Computed values

| formula | symmetry | system | functional | remark | calculated electronic band gap [eV] | experimental value |
|---|---|---|---|---|---|---|
| KInH2O2 | Amm2 | - | rSCAN | - | 1.50 | - |
| monoclinic Y2HfTiO7 | Cm, monoclinic | -2% biaxial strain in the (010) plane | DFT (PBEsol) | - | 4.13 | - |
| tetragonal NiC3Sb4 | I-42m, tetragonal | at 4 GPa | DFT (PBEsol) | - | 0.00 | - |
| monoclinic PtPd2NiSi4 | Pm, monoclinic | at 3 GPa | DFT (PBE) | - | 0.00 | - |
| rhombohedral nickel dibromide (NiBr2) | R-3m, rhombohedral | - | DFT-LDA | - | 0.21 | band gap = 3.5 eV (single crystal, 100 K, photoconductivity) |
| tetragonal ordered Si0.5Ge0.5 | I-4m2, tetragonal | +1% uniaxial strain along [110] | HSE06@PBE | - | 0.97 | Si0.5Ge0.5 (alloy, amorphous): optical gap = 1.43 eV (film, hydrogenated a-Si,Ge:H, about 50 at.% Ge, magnetron sputtered, Tauc plot) |
| hexagonal Ni7Si4 | P-6m2, hexagonal | - | PW91 | - | 0.00 | - |
| monoclinic Sc3InGa2N6 | C2/m, monoclinic | C2/m order with 40% unlike pairs | DFT (PBEsol) | - | 1.55 | - |
| PbCaTi2O6 | I-42m | - | DFT (PBE) | - | 1.88 | - |
| W2MoO9 | P-3m1 | - | DFT (PBE) | - | 0.33 | - |
| trigonal ordered AlSe0.75S0.25 | P3m1, trigonal | +1.6% biaxial strain in the (0001) plane | PBE+rVV10L | - | 1.04 | - |
| trigonal Ga3P2As | P3m1, trigonal | - | HSE03 | - | 1.69 | - |
| sanmartinite (zinc tungsten oxide) | - | +1.5% uniaxial strain along [100] | GW (G₀W₀@PBE) | - | 4.32 | - |
| orthorhombic ordered RbGeCl1.5I1.5 | Pmmm, orthorhombic | - | HSE06@PBE | - | 0.82 | - |
| Mn2Co2N | Cmmm | - | DFT (r2SCAN) | - | 0.00 | - |
| θ-Al2O3 | C2/m | - | DFT (PBE) | - | 4.63 | band gap = 7.4 eV (θ) |
| tetragonal Cr5B3 | I4/mcm, tetragonal | -3.6% uniaxial strain along [001] | DFT (PBEsol) | - | 0.00 | unstrained Cr5B3 (I4/mcm): band gap = 0 eV (metallic, no gap) |
| rhombohedral Ti2Mo2C3 | R3m, rhombohedral | +2% biaxial strain in the (0001) plane, other dimensions held | DFT (PBEsol) | - | 0.00 | - |
| tetragonal FePt3 | P4/mmm, tetragonal | +1.5% biaxial strain in the (001) plane | LAK | - | 0.00 | - |
| trigonal ordered Ga0.75Al0.25As | P3m1, trigonal | -0.75% uniaxial strain along [0001] | DFT-LDA | - | 0.42 | Ga0.75Al0.25As (alloy, F-43m): band gap = 1.81 eV (film, 300 K, direct, reflectivity) |
| orthorhombic ScTaIn2As2 | F222, orthorhombic | - | DFT (PBEsol) | - | 0.00 | - |
| 2H-SnS2 | P-3m1 | +1% biaxial strain in the (0001) plane | DFT-LDA | - | 0.92 | SnS2 (P-3m1): band gap = 2.1 eV (n-type) |
| pyrite-type SnO2 | Pa-3 | -2% biaxial strain in the (111) plane | GLLB-SC | - | 2.56 | unstrained SnO2 (P42/mnm): band gap = 3.6 eV (bulk) |
| Ti2CN | Pmm2 | +1.6% uniaxial strain along [010] | rSCAN | - | 0.00 | - |
| GeAsSe | - | free-standing 2D crystal | HSE06+D3(BJ) | - | 2.80 | - |
| trigonal YAlBN3 | P3m1, trigonal | - | DFT (PBEsol) | - | 1.59 | - |
| cinnabar-phase cadmium(II) telluride | - | - | B3LYP | doubtful: the step to a band edge, which was taken from another method's bands, may not hold here | 1.08 | CdTe (F-43m): band gap = 1.44 eV |
| orthorhombic FeCoNi2 | Pmmm, orthorhombic | - | DFT (PBEsol) | - | 0.00 | - |
| orthorhombic ordered In0.5Al0.5P0.75Sb0.25 | Amm2, orthorhombic | - | RPBE | - | 0.16 | - |
| δ-Sb2Te | - | -0.5% biaxial strain in the (0001) plane | r2SCAN+rVV10 | - | 0.00 | - |
| tetragonal SrPbSn2O6 | I-42m, tetragonal | -2% uniaxial strain along [001] | DFT (PBE) | - | 1.43 | - |
| GaAlSb2 | P-4m2 | -1% biaxial strain in the (001) plane | DFT-LDA | - | 0.21 | - |